First-principles data

With PET-OMat, we obtain for Ca2PdAg2Zn4 in C2/m a temperature derivative of pressure at constant volume and 300 K from a machine-learned interatomic potential of 4.04 MPa/K.

With r2SCAN, of the electrons alone, at long wavelengths, we obtain for Cs3Pb2F7 in Pnma a RI of 1.613 and an optical birefringence of 0.023.

With r2SCAN+rVV10, we obtain for zinc niobium vanadium oxide (ZnNbVO6) in No. 8 a mean atomic volume of 11 Å3/atom.

With DFT (r2SCAN), we obtain for B4P4N4Se3 in No. 8 a theoretical minimum direct band gap of 2.44 eV.

Calculations on Li2FeIO6 in No. 148 with r2SCANh yield a theoretical band gap of 3.1 eV.

Calculations on potassium tin bismuth arsenide (K2Sn2BiAs) in No. 31 with hybrid DFT (HSE06) yield a theoretical band gap of 0.5 eV.

Calculations on mercury nickel sulfide (HgNiS2) in No. 14 with HSE06, on the structure from r2SCAN+rVV10 yield a HSE06 electronic dielectric constant of 9.46.

Calculations on palladium selenite in No. 12 with an optimally tuned hybrid with spin-orbit coupling yield a theoretical band gap of 2.6 eV. As measured, PdSeO3 (P21/m) has an optical gap of 2.71 eV (nanostructure, 2 layers, UV-vis absorption).

With DFT (r2SCAN), we obtain for Ca4Ga2As2S3 in No. 187 a theoretical density of 3.55 g/cm3, a formation energy ΔEcp relative to the most competing phases of 31 meV/atom and a cohesive energy of 4.26 eV atom⁻¹.

Calculations on thallium tetrachloroaurate in No. 15 with r2SCAN+rVV10 yield a lowest optical phonon frequency at Γ of 24 1/cm and a highest zone-centre vibrational frequency including the LO shift of 360 1/cm.

With hybrid DFT (HSE06), we obtain for SrSn2BrF5 in No. 99 a theoretical band gap of 3.0 eV.

Calculations on cubic magnesium hexafluorozirconate with r2SCAN, of the electrons alone, at long wavelengths yield a RI of 1.400 and an optical birefringence of 0.000.

Calculations on the Tb-Rh-In compound Tb2Rh3In in No. 164 with a learned potential, Reuss's bound at 300 K, on a structure that the potential relaxed and DFT didn't yield a MLIP-predicted bulk modulus (Reuss average) at 300 K of 126.3 GPa.

Calculations on double perovskite Sr2AlTaO6 in Fm-3m with DFT (r2SCAN) yield a theoretical band gap of 4.2 eV.

With DFT (r2SCAN), we obtain for GaBr2O4(ClO2) in No. 11 a magnetic moment per atom of 0.0 Bohr magnetons per atom.

With DFT (r2SCAN), we obtain for Nb2BN in No. 63 a theoretical density of 7.92 g/cm3, a formation energy ΔEcp relative to the most competing phases of 33 meV/atom, a cohesive energy of 7.02 eV atom⁻¹ and a density of states at the Fermi energy of 0.26 per eV per atom. Experiment gives Nb2BN (Cmcm) a density of 7.85 g/cm³ (orthorhombic, powder, X-ray density, nitrogen-deficient Nb2BN(1-x), X-ray diffraction).

Calculations on LaAlSi2 in P-3m1 with DFT (PBEsol) yield a resistivity of a square wire of width 8 nm at 300 K of 34.7 uOhm cm.

With DFT (r2SCAN), we obtain for the Fe-Ru-Al compound FeRuAl2 in No. 139 a heat of formation of -0.5 eV atom⁻¹.

With DFT (PBEsol), we obtain for Pt2HfAl in P63/mmc a resistivity of a square wire of width 8 nm at 300 K of 30.9 uOhm cm.

Calculations on lanthanum aluminum silicide (La2AlSi) in No. 38 with DFT (PBEsol) yield a resistivity of a square wire of width 8 nm at 300 K of 60.3 uOhm cm.

With hybrid DFT (HSE06), we obtain for BiTiBO5 in No. 14 a theoretical minimum direct band gap of 4.19 eV and a theoretical Eg (with SOC) of 3.88 eV.

Calculations on BaSrSbO4 in No. 1 with r2SCAN+rVV10 yield a magnetic moment per atom of 0.0 Bohr magnetons per atom.

With a symmetry test for polarity (on r2SCAN+rVV10's structure), we obtain for magnesium hydroxyfluoride in No. 62 an intrinsic ferroelectric switching field Esw of 0.0 MV/cm.

With r2SCAN+rVV10 with independent particles and HSE06's gap, where absorption reaches 1 per μm, we obtain for Cs2SCl5 in No. 123 (remark: 0.33 eV above the gap) a photon energy at α = 1 × 10⁴ cm⁻¹ of 1.98 eV.

Calculations on Sb5Te4 in No. 12 with r2SCAN, from the optical spectrum yield an intraband plasma frequency of 3.26 eV.

Calculations on the Ba-Pt compound Ba2Pt in No. 166 with r2SCAN+rVV10, from the optical spectrum yield an intraband plasma frequency of 2.62 eV.

With rev-vdW-DF2, we obtain for ordered Ba0.5Ca0.5HI in No. 99 a heat of formation of -1.2 eV atom⁻¹.

Calculations on AcGaAlH in P3m1 with DFT (r2SCAN) yield a magnetic moment per atom of 0.0 Bohr magnetons per atom.

With r2SCAN+rVV10, we obtain for yttrium copper tungsten oxide (YCuW2O8) in No. 2 a theoretical density of 7.10 g/cm3 and a cohesive energy of 6.49 eV atom⁻¹.

Calculations on CdZnOF2 in No. 9 with rev-vdW-DF2 yield a heat of formation of -1.9 eV atom⁻¹.

Calculations on LiBeBO3 in No. 2 with r2SCAN, of the electrons alone, at long wavelengths yield a RI of 1.618 and an optical birefringence of 0.079.

Calculations on the Ca-Hg compound Ca2Hg in No. 62 with r2SCAN+rVV10, from the optical spectrum yield an intraband plasma frequency of 2.90 eV.